At the PET-OMAD-S (machine-learned potential) level, rocksalt AlP [Fm-3m] shows an atomic volume of 15.9 Å³/atom.
According to PET-OMAD-S (machine-learned potential), ordered Cd0.5Hg0.5Se0.5Te0.5 [R3m] has an atomic volume of 31.5 Å³/atom.
At the rVV10 level, WTi3Si4 [Pm] (at 7.5 GPa) shows an atomic volume of 14.1 Å³/atom.
According to PW91, AlTiW [Fmm2] has an atomic volume of 16.2 Å³/atom.
According to DFT (PBEsol), Co2FeNi [Pmmm] has an atomic volume of 10.6 Å³/atom.
According to DFT (PBE), Al2N3Y [P3m1] has an atomic volume of 13.0 Å³/atom.
At the r2SCAN meta-GGA level, ZrCuSi2 [P4/nmm] (-3% biaxial strain in the (001) plane) shows an atomic volume of 15.0 Å³/atom.
According to DFT (PBE), ordered In0.25Ga0.75As [R3m] has an atomic volume of 25.2 Å³/atom.
At the DFT (PBE) level, ordered Na0.5Li0.5Ti2O3 [P-3m1] shows an atomic volume of 10.0 Å³/atom.
At the PET-MAD-S 1.6 (machine-learned potential) level, HfMoN2 [P-3m1] (biaxially strained by -1% in the (11-20) plane) shows an atomic volume of 11.0 Å³/atom.
According to DFT (PBEsol), CdPbTe2 [P4/mmm] has an atomic volume of 30.3 Å³/atom.
At the revPBE+D3 level, Na2O [P6_3/mmc] (remark: doubtful: it relaxed to a cell whose proportions differ from the given one's by over 8%) shows an atomic volume of 13.1 Å³/atom. Experimentally, Na2O (Fm-3m) has a volume of 14.25 Å³/atom (diffraction).